CsBa [Pm-3m]; PET-OMat-S (machine-learned potential); energy of mixing from Ba and Cs in the Im-3m structure: 213.0 meV/atom
3R-WS2; PBE+D3(BJ); volume: 17.4 Å³/atom [measured: volume = 17.74 Å³/atom (diffraction)]
palladosilicide (Pd2Si), (10-10) surface plane, 11.2 Å thick film; DFT (PBEsol); density of states within about 0.2 eV of the Fermi level: 0.269 states/eV per atom
W2MoSi6 [C222]; DFT (PBEsol); lattice constant a: 4.573 Å; lattice constant b: 7.930 Å; lattice constant c: 6.590 Å; density: 8.784 g/cm³; mean distance to the nearest neighbour: 2.555 Å; shortest distance between two atoms: 2.548 Å
LaAlO3(100) slab [I4/mcm], 8.1 Å thick film; DFT (PBE); calculated band gap: 3.70 eV [measured: bulk LaAlO3 (perovskite): band gap = 5.6 eV (d-state bandgap)]
Hf2Ga [I4/mcm]; DFT (PBE); density of states within about 0.4 eV of the Fermi level: 0.929 states/eV per atom
InGaO3(0001) slab [R-3], 9.3 Å thick film; DFT-LDA; calculated band gap: 1.94 eV [measured: bulk InGaO3 (β-Ga2O3 type, C2/m): band gap = 3.3 eV (approximate)]
NaLuO2 [I41/amd]; DFT (PBE); lattice constant a: 4.514 Å; density: 7.511 g/cm³; mean distance to the nearest neighbour: 2.224 Å; shortest distance between two atoms: 2.207 Å
Cd [Fm-3m]; DFT (PBEsol); density of states within about 0.2 eV of the Fermi level: 0.349 states/eV per atom; mean Fermi velocity: 14.86 10⁵ m/s
In3PAsSb [Imm2], (100) surface, 10.9 Å film; DFT (PBE); electron affinity: 4.14 eV
KSnAs(10-10) slab [P63mc], 14.2 Å thick film; HSE06 hybrid DFT (remark: doubtful); work function: 3.43 eV
zinc-blende HgTe(110) slab, 9.2 Å thick film; DFT (PBEsol); electron affinity: 4.25 eV [measured: HgTe (F-43m): electron affinity = 5.5 eV]